SevenNet-0 (machine-learned potential) predicts that Sc2GaAlO6 [#187] (biaxially strained by -2.4% in the (11-20) plane) has an energy relative to the unstrained cell of 10.94 meV/atom and a mean in-plane stress, positive in tension of -6.617 GPa.

PBEsol gives WMoRuO9 [P4mm] (+2% biaxial strain in the (110) plane) (remark: doubtful) a density of states within about 0.4 eV of the Fermi level of 0.305 states/eV per atom, an energy relative to the unstrained cell of 9.899 meV/atom and a mean in-plane stress, positive in tension of 5.474 GPa.

GFN1-xTB (tight binding) predicts that Ga5AlAs6 [#21] (biaxially strained by +2% in the (001) plane) has a volume of 24.1 Å³ per atom.

LAK gives Hf2W2CN3 [#187] (remark: doubtful: it includes the strain energy of another functional's geometry) a formation energy of -0.63 eV per atom.

PBEsol gives Li3V3NbO8 [#12] (biaxially strained by -1.5% in the (001) plane) a magnetic moment of 0.11 μB per atom.

LDA predicts that a freestanding sheet of HfSeO has a calculated band gap of 0.94 eV.

rVV10 gives GeBiSb3S7 [#156] (under 2 GPa) a change in volume of -4.225 %.

r²SCAN+D3(BJ)-ATM gives TiSiC2 [#160] (ε_[0001] = +1.6%, uniaxial) an energy relative to the unstrained cell of 3.207 meV/atom and a uniaxial stress, positive in tension of 5.529 GPa.

MACE-MPA-0 (machine-learned potential) predicts that Cr2ZrTiN4 [#25] (ε_[010] = +1%, uniaxial) has a volume of 9.7 Å³ per atom.

PBE gives ZnGeN2 [#156] (remark: without LO-TO splitting) a highest zone-center phonon of 742 cm⁻¹. Experimentally, ZnGeN2 (Pna21) has a highest zone-centre phonon of 785.9 cm⁻¹ (single crystal, polarized micro-Raman).

PBE predicts that LaCu2Ge2 [I4/mmm] has a formation energy of -0.53 eV per atom.

PBE+D3(BJ) gives Pt2Se3Te [#156] a volume of 20.8 Å³ per atom.

PET-OMat-S (machine-learned potential) gives cubic perovskite PbTiO3 (keeping the BaTiO3 lattice) a longitudinal speed of sound in a polycrystal of 5.621 km/s, a transverse speed of sound in a polycrystal of 3.180 km/s and an elastic Debye temperature of 446.4 K. In experiments on unstrained PbTiO3 (P4mm), the Debye temperature is 337 K (polycrystal, calorimetric, specific heat).

PBE gives PdAuSn8 [#21] (biaxially strained by -1% in the (001) plane) a lattice constant a of 6.512 Å, a lattice constant b of 11.58 Å, a lattice constant c of 6.667 Å, a density of 8.279 g/cm³, a mean distance to the nearest neighbour of 2.830 Å and a shortest distance from Sn to its first shell of neighbours of 2.820 Å.

PBE predicts that InGaNAs [#160] (remark: doubtful: it includes the strain energy of another functional's geometry) has a formation energy of 0.22 eV per atom.

r²SCAN+D3(BJ)-ATM predicts that HfTiV2O8 [#44] has a magnetic moment of 0.17 μB per atom.

PBE predicts that Ni2GeSi [#11] (under 5 GPa) has a calculated band gap of 0.00 eV.

HSE06@PBE gives AuSbF4 [Cmmm] a calculated smallest direct gap of 2.033 eV.

MACE-MPA-0+D3(BJ) (machine-learned potential) predicts that Lu3TaO7 [Cmmm] has a volume of 12.8 Å³ per atom.

PBE+D3(BJ) gives InGaS2 [P-6m2] (+1.5% uniaxial strain along [0001]) a lattice constant a of 3.722 Å, a lattice constant c of 16.08 Å, a density of 4.280 g/cm³, a mean distance to the nearest neighbour of 2.442 Å, a shortest distance from S to its first shell of neighbours of 2.383 Å and a longest distance from S to its first shell of neighbours of 2.501 Å.

HSE06 gives Mg3BiH3 [Pm-3m] a calculated band gap of 1.75 eV.

MACE-MPA-0 (machine-learned potential) gives CuAl3 [#221] a volume of 15.0 Å³ per atom.

PBEsol predicts that ScAlN2 [P3m1] (at 5 GPa) (remark: doubtful) has a hole mass (harmonic mean over directions) of 2.176 m_e.

PBEsol gives PtPd2NiSi4 [#6] (biaxially strained by +1% in the (010) plane) a lattice constant a of 5.494 Å, a lattice constant b of 3.420 Å, a lattice constant c of 5.995 Å, a density of 8.533 g/cm³, a mean distance to the nearest neighbour of 2.381 Å and a shortest distance from Ni to its first shell of neighbours of 2.353 Å.

PBE gives GaAl2N3 [#8] (biaxially strained by +1.2% in the (001) plane) a hole mass (harmonic mean over directions) of 0.673 m_e, an energy relative to the unstrained cell of 3.544 meV/atom and a mean in-plane stress, positive in tension of 4.231 GPa.

PBEsol+U gives MnCr2O4 [#216] (biaxially strained by +2% in the (001) plane) a magnetic moment of 0.86 μB per atom. In the lab, unstrained MnCr2O4 (Fd-3m) shows a saturation moment per atom of 0.176 μB.

r2SCAN predicts that InGa [#39] (ε_[001] = +1.2%, uniaxial) has a longest distance from In to its first shell of neighbours of 3.157 Å and a mean transverse strain of -0.357 %.

r2SCAN gives CdSiN2 [#160] (biaxially strained by -0.5% in the (0001) plane) an energy relative to the unstrained cell of 0.608 meV/atom and a mean in-plane stress, positive in tension of -1.490 GPa.

PBEsol predicts that Ba2LaCu2TlO7 [Pmm2] has a formation energy of -1.94 eV per atom.

SevenNet-l3i5 (machine-learned potential) gives SnWO5 [#107] a lowest optical phonon at the zone centre (negative if imaginary) of -133.9 cm⁻¹.

LDA gives PtS2 [#164] (ε_[11-20] = -1.5%, uniaxial) (remark: without LO-TO splitting) a highest zone-center phonon of 335 cm⁻¹. When PtS2 (P-3m1) is measured, the highest zone-centre phonon is 343 cm⁻¹ (film, Raman).

HSE06 predicts that PI3 [#148] (ε_[1-100] = -1%, uniaxial) has a calculated band gap of 2.66 eV.